Task: estimate the SCAN result for Ge3Si2C (P3m1).
Answer: electronic DOS in a window of about ±0.2 eV centered on the Fermi energy 0.074 states/eV per atom

Q: What does r²SCAN+D3(BJ) give for Hf2P3I3 (Pm)?
A: The atomic volume is 26.7 Å^3/atom.

Q: What does MACE-MPA-0+D3(BJ) (machine-learned potential) give for T2-MgAl2C2 (P-3m1) (biaxial ε∥ = -1.2%, (0001) plane)?
A: The atomic volume is 11.1 Å^3/atom.
When unstrained MgAl2C2 (P-3m1) is measured, the volume is 11.49 Å³/atom (298 K, diffraction).

Task: estimate the PET-OMat-S (machine-learned potential) result for Al1 As2 Ga1 (P3m1).
Answer: E_f -0.40 eV per atom

Task: estimate the PBEsol result for O3 Ta1 Tl1 (Pbcm) (remark: doubtful).
Answer: lattice parameter b 10.02 Å and unit cell dimension c 5.717 Å

Task: estimate the PET-OMat-S (machine-learned potential) result for ZrTiSi4 (Amm2).
Answer: atomic volume 15.6 Å^3/atom

Task: estimate the PBE+D3(BJ) result for Al1 Cu1 P2 Zn1 (Pmmm) (remark: without LO-TO splitting).
Answer: top zone-centre optical mode 340 1/cm

Task: estimate the rev-vdW-DF2 result for Cd1 Ge1 O2 (P4/nmm).
Answer: conduction-band effective mass 0.56 m0

Q: What does PBEsol give for O2 Rh1 (P42/mnm)?
A: The lattice parameter along the a axis is 4.465 Å, the unit cell dimension c is 3.079 Å, the theoretical density is 7.299 g cm⁻³, the average nearest-neighbor distance is 1.939 Å and the smallest separation between any rhodium atom and another atom is 1.939 Å.
In experiments on it, a = 4.487, c = 3.089 Å (powder X-ray diffraction) and the density is 7.2 g/cm³ (tetragonal, 298 K).

Q: What does LDA give for Ba4 O10 Ti3 (Cmce) (external pressure of 9 GPa)?
A: The calculated Eg^dir is 1.894 eV.

Task: estimate the PET-OMat-S (machine-learned potential) result for omega-Ta (P6/mmm).
Answer: minimum optical phonon frequency ω_min at the Γ point (imaginary modes negative) -104.7 1/cm

Task: estimate the rVV10 result for GeInSb3S7 (P3m1) (on the lattice of GeBiSb3S7).
Answer: calculated Eg^dir 0.626 eV

Task: estimate the PBE result for an atomically thin sheet of Pb2 S1 Se1 (biaxially strained in plane by +0.5%) (remark: doubtful).
Answer: harmonic average of the effective mass of holes over crystal directions 0.225 m0

Q: What does PET-OMAD-S (machine-learned potential) give for Sc2InAl3N6 (Amm2) (+2% biaxial strain in the (001) plane, other dimensions held)?
A: The ΔE vs. the undeformed cell is 11.32 meV/atom and the average in-plane stress (tensile positive) is 8.436 GPa.

Q: What does HSEsol give for cubic SrTiO3 (under uniaxial strain of +2% in the [110] direction, other dimensions fixed)?
A: The calculated Eg^dir is 3.519 eV.
Experimentally, unstrained SrTiO3 (Pm-3m) has a smallest direct gap of 3.74 eV (photoelectrolysis quantum efficiency).

Task: estimate the HSE06 result for Ga2 S3 (R-3c) (biaxial ε∥ = +1.2%, (0001) plane).
Answer: calculated bandgap energy 1.16 eV
Experimentally, unstrained Ga2 S3 (Cc) has a band gap of 2.8 eV.